Calculated properties

Within PBEsol, HfTa2C3 in Immm (remark: without LO-TO splitting) is found to have a top zone-centre optical mode of 653 cm-1.

wurtzite BeS in P63mc (+2% biaxial strain in the (0001) plane) was studied in r2SCAN (remark: without LO-TO splitting), where its top zone-centre optical mode equals 594 cm-1.

Within SevenNet-0 (machine-learned potential), Pb3Se2Sn3Te4 in C2/m ((010) plane strained biaxially by +3%) (remark: without LO-TO splitting) is found to have a top zone-centre optical mode of 131 cm-1.

HfMo2N2 in Immm was studied in PET-MAD-S 1.6 (machine-learned potential) (remark: without LO-TO splitting), where its top zone-centre optical mode equals 574 cm-1.

cesium hexafluoroaurate(V) (CsAuF6) in R-3m (+1% (0001) biaxial strain, out-of-plane dimension fixed) was studied in PBE0-1/3+SOC (remark: without LO-TO splitting), where its top zone-centre optical mode equals 655 cm-1. Experiment gives unstrained CsAuF6 (R-3) a highest zone-centre phonon of 640 cm⁻¹ (powder, infrared absorption).

Within PBEsol, Ba2MgCdZn2Se6 in C2/m (+1.6% biaxial strain in the (010) plane, other dimensions held) (remark: without LO-TO splitting) is found to have a top zone-centre optical mode of 234 cm-1.

SeSn3Te5Zn3 in Cm was studied in rVV10 (remark: without LO-TO splitting), where its top zone-centre optical mode equals 216 cm-1.

Within r2SCAN, Ca2CdO3 in Immm (remark: without LO-TO splitting) is found to have a top zone-centre optical mode of 739 cm-1.

AsGa4NP2 in I-42m was studied in GFN1-xTB (tight binding) (remark: without LO-TO splitting), where its top zone-centre optical mode equals 358 cm-1.

Within r2SCAN, Al4CO4 in Cmc21 (-0.5% biaxial strain in the (001) plane) (remark: without LO-TO splitting) is found to have a top zone-centre optical mode of 926 cm-1.

Within r2SCAN, BaCuSn3 in I4mm ((100) plane strained biaxially by +1%) (remark: without LO-TO splitting) is found to have a top zone-centre optical mode of 160 cm-1.

AlGaLaZn2 in Imm2 was studied in r2SCAN (remark: without LO-TO splitting), where its top zone-centre optical mode equals 270 cm-1.

Within PET-OMat-S (machine-learned potential), MoRu2Zr3 in P4/mmm (remark: without LO-TO splitting) is found to have a top zone-centre optical mode of 246 cm-1.

B4CO4 in I-4 (5 GPa) was studied in r2SCAN (remark: without LO-TO splitting), where its top zone-centre optical mode equals 1194 cm-1.

Within PET-MAD-S 1.6 (machine-learned potential), Ga3In2P4Sb in Imm2 (remark: without LO-TO splitting) is found to have a top zone-centre optical mode of 360 cm-1.

Within r2SCAN, CdLi2Se2SiTe2 in C2 (remark: without LO-TO splitting) is found to have a top zone-centre optical mode of 419 cm-1.

Ba2GaZn3 in Pmm2 was studied in PBEsol (remark: without LO-TO splitting), where its top zone-centre optical mode equals 176 cm-1.

Within PET-OMat-S (machine-learned potential), Au3Sr in R-3m (remark: without LO-TO splitting) is found to have a top zone-centre optical mode of 128 cm-1.

Br2Cl4Cs2Hf in C2/m was studied in r2SCAN (remark: without LO-TO splitting), where its top zone-centre optical mode equals 307 cm-1.

La2PtSe in R-3m was studied in r2SCAN (remark: without LO-TO splitting), where its top zone-centre optical mode equals 145 cm-1.

Ni2O6SbSc in R3 ((11-20) plane strained biaxially by -0.5%) was studied in SevenNet-l3i5 (machine-learned potential) (remark: not the ground state; without LO-TO splitting), where its top zone-centre optical mode equals 670 cm-1. As measured, unstrained Ni2O6SbSc (R3) has a highest zone-centre phonon of 723 cm⁻¹ (polycrystal, unpolarised Raman).

Within PBEsol, FrNa2I2Br in Cm (remark: without LO-TO splitting) is found to have a top zone-centre optical mode of 169 cm-1.

Within r2SCAN, BaSc2Y in P4/mmm (remark: without LO-TO splitting) is found to have a top zone-centre optical mode of 172 cm-1.

Within r2SCAN, ordered Sn0.25Si0.75 in P-3m1 (remark: without LO-TO splitting) is found to have a top zone-centre optical mode of 483 cm-1.

Within HSE06, RuZr3 in Immm (remark: without LO-TO splitting) is found to have a top zone-centre optical mode of 215 cm-1.

Mg4P6SSb12 in I-43m was studied in PBEsol (remark: without LO-TO splitting), where its top zone-centre optical mode equals 353 cm-1.

Within PBEsol, HfO6SbSc in P312 (remark: without LO-TO splitting) is found to have a top zone-centre optical mode of 666 cm-1.

AlCo2Ni in P4/mmm (3 GPa) was studied in BEEF-vdW (remark: without LO-TO splitting), where its top zone-centre optical mode equals 350 cm-1.

bcc SF6 in Im-3m was studied in rev-vdW-DF2 (remark: without LO-TO splitting), where its top zone-centre optical mode equals 833 cm-1.

Al4In3P4Sb3 in R3m was studied in PBEsol (remark: without LO-TO splitting), where its top zone-centre optical mode equals 407 cm-1.

Within vdW-DF3-opt2, I2Pb2Te in R-3m (remark: without LO-TO splitting) is found to have a top zone-centre optical mode of 114 cm-1.

MoNiAl2 in P4/mmm was studied in r2SCAN (remark: doubtful: differences from other cells or methods may come from unequal k-meshes, smearings or other settings; without LO-TO splitting), where its top zone-centre optical mode equals 403 cm-1.